Au2MnSn (space group P4/mmm) was studied in r2SCAN, where its volume scaling exponent of the magnetic moment equals 0.24 and its bulk modulus under hydrostatic loading equals 100 GPa. VFePt (space group Cmcm) was studied in r2SCAN, where its dNN(V–Fe) equals 2.56 Å and its dNN(Fe–Pt) equals 2.61 Å. Y₂NiZn₂ (space group C2/m) was studied in r2SCAN, where its bulk elastic modulus equals 74 GPa. Hf₂Ru₃Sb₂ (space group R3m) was studied in r2SCAN, where its density of states effective mass for electrons equals 12 m_e, its Nc at 300 K equals 1e+21 cm^-3, its energy separation between the two lowest conduction bands equals 0.00 eV, its hole effective mass equals 0.39 m_e, its DOS effective mass m*_DOS (holes) equals 0.76 m_e and its effective valence band density of states (300 K) equals 1.6e+19 cm^-3. When ZnTe (F-43m) is measured, the band gap is 2.26 eV. zinc telluride (ZnTe) (space group Pmmn) was studied in r2SCAN+rVV10, where its computed lowest direct bandgap including spin-orbit interaction equals 1.62 eV. Within r2SCAN, Ta₃W₂ (space group I4/mmm) is found to have a Re εr at 633 nm wavelength of 1.5 and an imaginary dielectric function ε2(633 nm) of 21. Within r2SCAN, La₅Ir₂Au₂ (space group Cmce) is found to have a plasma energy of 2.34 eV, a √⟨v_F²⟩ of 2.39 ×10⁵ m/s, a ρ0λ product of 24.3 ×10⁻¹⁶ Ω m², a min. plasma freq. of 1.98 eV, a largest principal plasma frequency of 2.65 eV and an electrical resistivity times electron mean free path (ρ·λ) for transport along the best axis of 20.9 ×10⁻¹⁶ Ω m². Within r2SCAN, Ca₂MgMoN₄ (space group Pmn2₁) (remark: elastically unstable) is found to have a C44 of 59.6 GPa, a C55 of 49.4 GPa and a C66 of -3.1 GPa. Within r2SCAN, CuScW2O8 (space group P-1) is found to have a C11 of 207 GPa, a C12 of 59.7 GPa, a C13 of 118 GPa, a C22 of 149 GPa, a C23 of 84.7 GPa and a C33 of 267 GPa. Within r2SCAN, LaSc₃ (space group P6̄m2) is found to have a worst-axis resistivity scaling figure of merit ρ0 × λ of 65.5 ×10⁻¹⁶ Ω m². Within r2SCAN, TiTaCrRu (space group P4mm) is found to have a magnetic moment of 0.19 μB per atom. Sr₂ZnPtO₆ (space group P2₁/c) was studied in r2SCAN, where its Vzz(Sr) equals -3.63 ×10²¹ V/m², its EFG asymmetry (Sr) equals 0.82, its Sr quadrupolar coupling magnitude equals 26.7 MHz, its highest zero-field quadrupole resonance frequency of the Sr nuclei equals 4.21 MHz, its Vzz(Zn) equals 0.25 ×10²¹ V/m² and its EFG asymmetry (Zn) equals 0.39.